DFT results

r²SCAN+U predicts that RbLiFe2O4 [Pna21] has a formation energy of -1.8 eV/atom. DFT (r2SCAN) predicts that Ca2 O4 Zr1 [P21/c] has a magnetic moment of 0.0 μB/atom. DFT (r2SCAN) predicts that Ba1 La1 N3 Sn2 [R-3m] has an average volume per atom of 21 A^3/atom. hybrid DFT (HSE06) predicts that Y2Mg3As2N2 [R-3m] has a calculated direct gap E_g^dir of 1.08 eV and a calculated band gap with SOC of 0.57 eV. a learned potential, on a structure that the potential relaxed and DFT didn't gives MgBe8C3N2 [P-3m1] a MLIP-relaxed volume (no DFT relaxation) of 7.00 A^3/atom, a formation energy from a machine-learning potential on its own relaxed structure without DFT relaxation of -0.648 eV/atom and an energy relative to competing phases from a machine-learning potential, on a geometry optimized with the potential but not with DFT of 12 meV per atom. G0W0 with spin-orbit coupling predicts that rhenium selenide sulfide (ReSeS) [P-1] has a calculated electronic band gap of 1.6 eV. When ReSeS (alloy, P-1) is measured, the optical gap is 1.39 eV (exciton peak in optical absorption). PBE0 predicts that F6 La1 Rb3 [P21/c] has an average volume per atom of 23 A^3/atom. r²SCAN+U predicts that Ti2P3NO13 [Cc] has a formation energy of -2.5 eV/atom. diffusion Monte Carlo on cohesion (with LDA's fixed nodes, against r²SCAN+rVV10) gives B1 F8 Sb1 [Cmcm] a DMC correction to the cohesive energy of -0.07 eV/atom. DFT (r2SCAN) predicts that Al1 Cu2 O4 Sc1 [P3] has a calculated density of 4.83 g/cm^3, an E_hull (compound itself excluded from the hull) of 57 meV per atom, an atomization energy per atom of 5.73 eV/atom and a density of states at the Fermi level of 0.08 per eV per atom. DFT (r2SCAN) predicts that Cu3 O6 Y1 [P21/c] has an average volume per atom of 11 A^3/atom. r²SCAN+rVV10 predicts that the (110) surface of Au2 Ba1 Ge1 [I-42d] (remark: perhaps lowered by a distortion) has a surface energy of 0.4 J/m². r²SCAN+rVV10 predicts that Ge2 In2 S3 [R-3m] has a formation energy of -0.5 eV/atom. hybrid DFT (HSE06) predicts that K9Co7O16 [P2] has a calculated direct gap E_g^dir of 2.38 eV and a calculated density of 3.25 g/cm^3. r²SCAN+DMFT on the frontier bands at 600 K predicts that K1 O3 Tc1 [Pm-3m] (bands: r2scan, kelvin: 600) has an instantaneous on-site magnetic moment along a single axis from dynamical mean-field theory applied to the frontier bands of 1.42 Bohr magnetons. DFT (r2SCAN) predicts that Ba2 Cr1 Mn2 O2 P2 [P4/mmm] has a calculated density of 5.27 g/cm^3, an E_hull (compound itself excluded from the hull) of 19 meV per atom and an atomization energy per atom of 4.63 eV/atom.